Simulation summary

| formula | symmetry | system | theory | remark | result | measured |
|---|---|---|---|---|---|---|
| ScBP2 | Amm2 | at 8 GPa | PBEsol | - | longest B–X distance (X = first-shell neighbor) 1.960 Å; relative change in volume ΔV/V_0 -8.710 % | - |
| HfSiC2 | P3m1 | - | PBE | - | formation enthalpy -0.09 eV/atom | - |
| MnCoNi2 | Pmmm | -0.5% uniaxial strain along [001] | AM05 | - | calculated bandgap 0.00 eV | - |
| In2PAs | P-4m2 | - | HSE06 | - | calculated minimum direct energy gap 0.693 eV | - |
| Li2ZrSeO6 | R3 | - | PBEsol | - | cell volume per atom 9.9 Å3/atom | - |
| Al3Ni3PtCo | Pm | +4.5% shear strain between [001] and [010] | PBEsol | - | N(E) within ~0.2 eV of E_F 0.583 states/eV per atom; strain energy per atom 7.533 meV per atom; τ 4.492 GPa | - |
| Sb2Te3 | - | sheet | HSE06@PBE | - | conduction band minimum below the vacuum level 4.00 eV | - |
| CsCl-type AgSc | - | - | rev-vdW-DF2 | - | cell volume per atom 19.9 Å3/atom | volume 19.86 Å³/atom (diffraction) |
| La2Na2Si3O10 | I4/mmm | - | r2SCAN+D3(BJ) | - | conduction-band effective mass 1.23 m_e | - |
| B2 AlNi | - | at 3 GPa | LDA | - | cell volume per atom 11.2 Å3/atom | AlNi (Pm-3m) at ambient pressure: volume 11.96 Å³/atom (diffraction) |
| Y2PCl3 | P4/mmm | - | PBEsol | without LO-TO splitting | highest optical phonon frequency at Γ 260 1/cm | - |
| GaB2N2P | Cm | - | LDA | - | conduction-band effective mass 0.42 m_e | - |
| Sn2CO2 | I-4m2 | - | GW (G0W0 from PBE) | - | calculated minimum direct energy gap 0.766 eV | - |
| CrMoO6 | Pm | - | PBE | doubtful | conduction-band effective mass 3.36 m_e | - |
| Pt5PdGe3 | Amm2 | at 12 GPa | PBEsol | - | longest Ge–X distance (X = first-shell neighbor) 2.679 Å; relative change in volume ΔV/V_0 -4.964 % | - |
| alpha-Cs3Sb2Cl9 | P321 | -2.25% biaxial strain in the (11-20) plane, other dimensions held | PBE0@PBE | - | calculated minimum direct energy gap 3.732 eV | unstrained Cs3Sb2Cl9 (orthorhombic beta phase, Pnma): optical gap 2.98 eV (UV-vis diffuse reflectance) |
| NbTiO4 | I-4m2 | - | BLYP | - | magnetic moment per atom 0.11 μB per atom | - |
| rock-salt BaO | - | - | r²SCAN | without LO-TO splitting | highest optical phonon frequency at Γ 119 1/cm | highest zone-centre phonon 146 cm⁻¹ (infrared TO mode) |
| Ga2AlAs3 | Imm2 | +0.8% uniaxial strain along [010] | PBEsol | - | minimum optical phonon frequency ω_min at the Γ point (imaginary modes negative) 74.61 1/cm | - |
| PbGeSeTe | R3m | - | MACE-MPA-0 (machine-learned potential) | - | cell volume per atom 29.4 Å3/atom | - |
| In | P63/mmc | - | MACE-MPA-0 (machine-learned potential) | - | energy relative to the I-43m phase -10.11 meV per atom | - |
| Au2Cu2TeSe | Amm2 | - | PBE | - | density 8.890 g cm⁻³; average nearest-neighbor distance 2.473 Å; b-axis length 4.522 Å; average nearest-neighbor distance at the 2-coordinate Cu site 2.405 Å | - |
| Y2FeCo3B4 | C222 | +2.4% uniaxial strain along [001] | revPBE | - | N(E) within ~0.2 eV of E_F 0.397 states/eV per atom | - |
| GaFe3Mn3Si | R3m | +0.5% uniaxial strain along [0001] | MACE-MPA-0 (machine-learned potential) | - | cell volume per atom 11.8 Å3/atom | - |